Calculated properties

| Compound | Space group | Case | Method | Remark | Result | experimental value |
|---|---|---|---|---|---|---|
| Sr3ZrRuO7 | I4mm, tetragonal | - | DFT-r2SCAN | - | D(E) averaged from about 0.4 eV below to about 0.4 eV above EF 0.173 states/eV per atom; spin polarisation in the vicinity of the Fermi level -86.04 %; maximum spin magnetic moment on a single atom 1.155 μB | - |
| cubic scandium(III) nitride | - | +2.25% shear, axes [110] and [001] | PW91 | - | D(E) averaged from about 0.2 eV below to about 0.2 eV above EF 0.022 states/eV per atom; E_strained − E_unstrained 3.077 meV atom⁻¹; shear stress σs 3.783 GPa | - |
| bismuth scandium oxide | R3c, rhombohedral | cell parameters taken from BiFeO3 | PET-OMat-S (machine-learned potential) | - | minimum optical phonon frequency ω_min at the Γ point (imaginary modes negative) 99.77 cm⁻¹ | - |
| δ-HAlO2 | Pmn2_1, orthorhombic | external pressure of 10 GPa | PBE+D3 | - | cell volume per atom 6.7 Å^3/atom | HAlO2 (Pmn21) at ambient pressure: volume 7.05 Å³/atom (diffraction) |
| Zn7S4Se3 | R3m, rhombohedral | - | mBJ | - | hole effective mass (harmonic mean over directions) 0.576 mₑ | - |
| AlInGa6Sb6As2 | Imm2, orthorhombic | - | DFT-PBE | - | cell volume per atom 29.3 Å^3/atom | - |
| W2Se3Te | - | free-standing 2D crystal | HSE06@PBE | - | theoretical energy band gap 1.89 eV | - |
| Ag6PAs | P4/mmm, tetragonal | - | PET-OMAD-S (machine-learned potential) | - | polycrystalline shear modulus in the Voigt-Reuss-Hill approximation 29.22 GPa; modulus of elasticity (Hill average) 80.55 GPa; elastic stiffness constant C11 143.6 GPa; elastic stiffness constant C12 93.49 GPa; elastic stiffness constant C13 93.45 GPa; elastic stiffness constant C33 143.5 GPa | - |
| SnSi5C6 | P31m | - | RPBE | doubtful | average electron effective mass 0.40 mₑ | - |
| Ca2ZrTaO6 | P4/mmm, tetragonal | - | DFT-PBEsol | - | cell volume per atom 13.2 Å^3/atom | - |
| elemental ruthenium | Fm-3m, cubic | - | DFT-r2SCAN | - | elastic stiffness constant C44 263.5 GPa; Poisson's ratio νH in the Hill approximation 0.252; longitudinal sound velocity vl (polycrystalline) 6.967 km/s; aggregate shear-wave velocity VS 4.009 km/s; θD from elastic constants 555.3 K | Ru (P63/mmc): transverse speed of sound 3.93 km/s (single crystal, 295 K); Ru (hcp, P63/mmc): Poisson's ratio 0.25 (298 K, annealed), longitudinal speed of sound 6530 m/s (293 K); Ru (hexagonal, P63/mmc): Debye temperature 600 K |
| CoPtNi2 | Pmmm, orthorhombic | - | MACE-MPA-0 (machine-learned potential) | - | polycrystalline shear modulus in the Voigt-Reuss-Hill approximation 89.54 GPa; modulus of elasticity (Hill average) 234.9 GPa; Poisson's ratio νH in the Hill approximation 0.312; longitudinal sound velocity vl (polycrystalline) 5.112 km/s; aggregate shear-wave velocity VS 2.674 km/s; θD from elastic constants 385.6 K | - |
| LiBS2 | R3m | - | PBE+D3(BJ) | - | formation energy from the elements -0.66 eV/atom | - |
| YInAlAs3 | I4mm, tetragonal | - | DFT-PBEsol | - | calculated density 5.785 g/cm³; mean nearest-neighbor separation 2.691 Å; a-axis length 3.951 Å; c 16.75 Å; mean first-shell distance at the As site 2.762 Å | - |
| SrAl2ZrO6 | R32, rhombohedral | - | WC | - | average electron effective mass 1.65 mₑ | - |
| Ru2B3 | P63/mmc | +1% biaxial strain in the (0001) plane, other dimensions held | PET-MAD-S 1.6 (machine-learned potential) | without LO-TO splitting | highest optical phonon frequency at Γ 712 cm⁻¹ | - |
| wurtzite gallium mononitride | P6_3mc, hexagonal | external pressure of 4 GPa | GW (G0W0@PBE) | - | theoretical direct band gap 3.089 eV | GaN (wurtzite, P63mc) at ambient pressure: band gap 3.4 eV (optical) |
| CaIn2Si2 | P4mm | +1% uniaxial strain along [001] | DFT-PBEsol | - | D(E) averaged from about 0.2 eV below to about 0.2 eV above EF 0.165 states/eV per atom; E_strained − E_unstrained 0.326 meV atom⁻¹; longitudinal stress in uniaxial tension (+) or compression (−) 0.558 GPa | - |
| cubic caesium lead bromide | - | uniaxially strained by -0.8% along [111] | PBE+D3(BJ) | without LO-TO splitting | highest optical phonon frequency at Γ 94 cm⁻¹ | - |
| WMoO6 | P4mm, tetragonal | biaxial ε∥ = -1.5%, (001) plane | DFT-PBE | - | minimum optical phonon frequency ω_min at the Γ point (imaginary modes negative) -377.9 cm⁻¹ | - |
| HfMoN | I-4m2, tetragonal | - | DFT-r2SCAN | - | cell volume per atom 13.4 Å^3/atom | - |
| Fe3Pt | Pm-3m, cubic | - | EAM (force field) | - | cell volume per atom 11.9 Å^3/atom | - |
| β-elemental tin | I4_1/amd, tetragonal | biaxial ε∥ = -2%, (001) plane | PET-MAD-S 1.6 (machine-learned potential) | - | minimum optical phonon frequency ω_min at the Γ point (imaginary modes negative) 34.38 cm⁻¹ | - |
| Zn5Se4Te | I-4m2, tetragonal | - | DFT-r2SCAN | - | theoretical energy band gap 1.44 eV | - |
| TaW2MoS8 | P3m1 | - | PET-OMat-S (machine-learned potential) | doubtful: it includes the strain energy of another functional's geometry | formation energy from the elements -0.86 eV/atom | - |
| SnSi7 | P-43m, cubic | - | DFT-PBE | - | theoretical direct band gap 0.222 eV | - |
| Sr2PbMnO6 | P-3m1 | - | DFT-PBEsol | not the ground state | elastic stiffness constant C33 211.9 GPa; elastic stiffness constant C44 12.86 GPa; maximum spin magnetic moment on a single atom 2.370 μB; Poisson's ratio νH in the Hill approximation 0.295; longitudinal sound velocity vl (polycrystalline) 4.128 km/s; aggregate shear-wave velocity VS 2.224 km/s | - |
| Mg3Zn5S4Se4 | Pm, monoclinic | uniaxially strained by -1.5% along [010] | DFT-PBEsol | - | first-shell Se bond distance (max.) 2.552 Å; mean strain normal to the load axis 0.465 % | - |
| Ga3P2Sb | P3m1, trigonal | - | revPBE+D3(BJ) | - | formation energy from the elements -0.20 eV/atom | - |
| TaWSe4 | - | free-standing 2D crystal | MACE-MPA-0 (machine-learned potential) | - | formation energy from the elements -0.71 eV/atom | - |
| Ta3TiSi8 | C222, orthorhombic | uniaxially strained by -2.4% along [010] | LAK | - | cell volume per atom 14.5 Å^3/atom | - |
| BaCr2Sb2O7 | C2, monoclinic | - | PBE+U | - | formation energy from the elements -2.08 eV/atom | - |